Calculated properties

crystal & space group & case & experimental value & method & calculated minimum vertical band gap [eV] \\
\hline
Sn4S5Se3 & Cm & -2.4% biaxial strain in the (001) plane, other dimensions held & unstrained SnS1.25Se0.75 (alloy, P-3m1): optical gap 1.71 eV (300 K, piezoreflectance) & HSE06@PBE & 1.044 \\
SbTaO4 & Cmmm, #65 & - & SbTaO4 (Pna21): band gap 3.7 eV (powder, diffuse reflectance) & TPSS & 1.060 \\
ordered Ga0.5Al0.5N & Pm, #6 & - & - & DFT-LDA & 3.124 \\
Mg6SnZnSe8 & C2/m, #12 & - & - & HSE06@PBE & 2.186 \\
ordered InSb0.75P0.25 & P-43m, #215 & on the lattice of Ga4Sb3P & - & DFT (PBEsol) & 0.442 \\
beta-NaFeO2-type zinc germanium nitride & - & +3% uniaxial strain along [010] & unstrained ZnGeN2 (Pna21): band gap 3.3 eV (approximate value) & DFT (PBE) & 1.561 \\
In3ScAl2N6 & P31m, #157 & on the lattice of Ga3ScAl2N6 & - & HSE06 hybrid DFT & 3.101 \\
rock-salt RbBr & Fm-3m & at 1 GPa & RbBr (Fm-3m) at ambient pressure: optical gap 6.6 eV (lowest absorption peak) & revTPSS & 4.840 \\
SnGe2Si3N8 & Pm & - & - & DFT (PBE) & 2.720 \\
CdBr2 (cadmium bromide) & - & ultrathin sheet, +1.5% biaxial strain in its plane & - & HSE06 hybrid DFT & 4.168 \\
rosiaite-type calcium metaantimonate & - & +1.6% biaxial strain in the (10-10) plane & - & HSEsol & 4.679 \\
ScPb2TaO6 & Pmm2, #25 & - & - & HSEsol & 3.730 \\
Al2PAs & R3m & +1.5% biaxial strain in the (0001) plane, other dimensions held & - & HSE06@PBE & 2.679 \\
ordered KTa0.5Nb0.5O3 & Fm-3m, #225 & - & - & PBE0 & 3.843 \\
Hg3AsSe4I & - & sheet, +2% biaxial strain in its plane & - & DFT-LDA & 2.079 \\
ordered Ge0.875Si0.125 & P3m1, #156 & - & - & PBE0@PBE & 1.300 \\